YSeCl [Pmmn, #59]
functional: SevenNet-0+D3(BJ) (machine-learned potential)
average volume per atom: 27.8 Å^3/atom

Ti5AlC2 [P-6m2]
functional: PBEsol
average volume per atom: 13.7 Å^3/atom

AgZn5 [Cmmm]
functional: PBEsol
average volume per atom: 14.3 Å^3/atom

Au$_{2}$Pt$_{3}$Ti [Cmmm, #65]
functional: r2SCAN
average volume per atom: 15.9 Å^3/atom

IrTi$_{2}$WO$_{8}$ [Cmm2, #35]
functional: r2SCAN
average volume per atom: 10.8 Å^3/atom

Fe$_{3}$Ge [Fm$\bar{3}$m, #225]
functional: PBEsol
average volume per atom: 11.2 Å^3/atom
expt.: Fe3Ge (P63/mmc): volume = 12.21 Å³/atom (diffraction)

Pt$_{3}$V$_{2}$S$_{3}$Se$_{7}$ [P3m1, #156]
functional: r2SCAN+D3(BJ)
average volume per atom: 19.9 Å^3/atom

SnLi$_{8}$SiO$_{8}$ [Amm2, #38]
functional: r2SCAN
average volume per atom: 9.7 Å^3/atom

ordered Sc$_{0.5}$Ga$_{0.5}$N [R$\bar{3}$m, #166]
functional: PBEsol
average volume per atom: 10.3 Å^3/atom

ordered Hf$_{0.25}$Ti$_{0.75}$Se$_{2}$ [C2/m, #12]
functional: PET-MAD-S 1.6 (machine-learned potential)
average volume per atom: 22.8 Å^3/atom

Zn$_{2}$CdSeTe$_{2}$ [P3m1, #156], +0.75% uniaxial strain parallel to [11$\bar{2}$0]
functional: WC
average volume per atom: 27.9 Å^3/atom

In$_{2}$Cu$_{2}$NiAuHf$_{2}$ [P$\bar{4}$m2, #115]
functional: SevenNet-l3i5 (machine-learned potential)
average volume per atom: 16.9 Å^3/atom

CuIr$_{6}$Fe [P4/mmm, #123]
functional: BLYP
remark: doubtful
average volume per atom: 14.7 Å^3/atom

LaCa$_{3}$Se$_{4}$ [Cmmm, #65], -0.75% uniaxial strain parallel to [010]
functional: PET-OMAD-S (machine-learned potential)
average volume per atom: 25.7 Å^3/atom

Ca2ZnSb2 [C2/m], +1% biaxial strain in the (010) plane
functional: r2SCAN
average volume per atom: 27.8 Å^3/atom

Ti$_{2}$YLaO$_{6}$ [P4/mmm, #123]
functional: mBEEF
average volume per atom: 11.8 Å^3/atom